DFT results

CaSc2Cu4Si4 (Immm) by r2SCAN → formation enthalpy -0.6 eV atom⁻¹
LiPbI3 (P21/m) by r²SCAN+rVV10 → formation enthalpy -1.0 eV atom⁻¹
BaSrTi2O6 (P4/mmm) by r2SCAN → formation enthalpy -3.4 eV atom⁻¹
Cd15PdO8Te8 (C2) by r2SCAN → formation enthalpy -0.7 eV atom⁻¹
MgIn2N2 (R-3m) by r2SCAN → formation enthalpy -0.4 eV atom⁻¹
Lu7Bi8RuO32 (P1) by B3LYP → formation enthalpy -1.9 eV atom⁻¹
Sc9Ga3O2 (P-3m1) by r2SCAN → formation enthalpy -1.3 eV atom⁻¹
CaGeSe2 (Pnma) by r²SCAN+rVV10 → formation enthalpy -1.1 eV atom⁻¹
Zn2SnSiN4 (Pc) by r²SCAN+rVV10 → formation enthalpy -0.6 eV atom⁻¹
BiSc3S6 (P21/m) by r²SCAN+rVV10 → formation enthalpy -1.7 eV atom⁻¹
Ti2IrZn (Fm-3m), spin polarization neglected by r2SCAN → formation enthalpy -0.6 eV atom⁻¹
Ca4Mn2O7 (Cmce) by r2SCAN → formation enthalpy -2.8 eV atom⁻¹
Zr2V3Ni (P63/mmc) by r2SCAN → formation enthalpy -0.1 eV atom⁻¹
Cu2ZnGeTeS3 (Cm) by r²SCAN+rVV10 → formation enthalpy -0.4 eV atom⁻¹
Li3GaSiO5 (Pna21) by r2SCAN → formation enthalpy -2.5 eV atom⁻¹
Co3Al3Si4 (Im-3m) by PBEsol → formation enthalpy -0.5 eV atom⁻¹
Ge2AsS2 (C2/m) by r2SCAN → formation enthalpy -0.1 eV atom⁻¹
Au3Sb (Pmmn) by r2SCAN → formation enthalpy 0.1 eV atom⁻¹
schafarzikite-type NiSb2O4 by r²SCAN+U+rVV10 → formation enthalpy -1.4 eV atom⁻¹
GaMoO4 (I41md) by r²SCAN+U+rVV10 → formation enthalpy -2.0 eV atom⁻¹
Au2SnF8 (P-1) by r2SCAN → formation enthalpy -1.7 eV atom⁻¹
Ac2SnTe (I41/amd) by r2SCAN → formation enthalpy -1.4 eV atom⁻¹
tennantite (Cu12As4S13) by r²SCAN+rVV10 → formation enthalpy -0.3 eV atom⁻¹ [expt.: formation enthalpy -674 kJ/mol, or -0.241 eV per atom (at 298 K, by electromotive force measurements)]
TbH2Br (R-3m) by rev-vdW-DF2 → formation enthalpy -1.1 eV atom⁻¹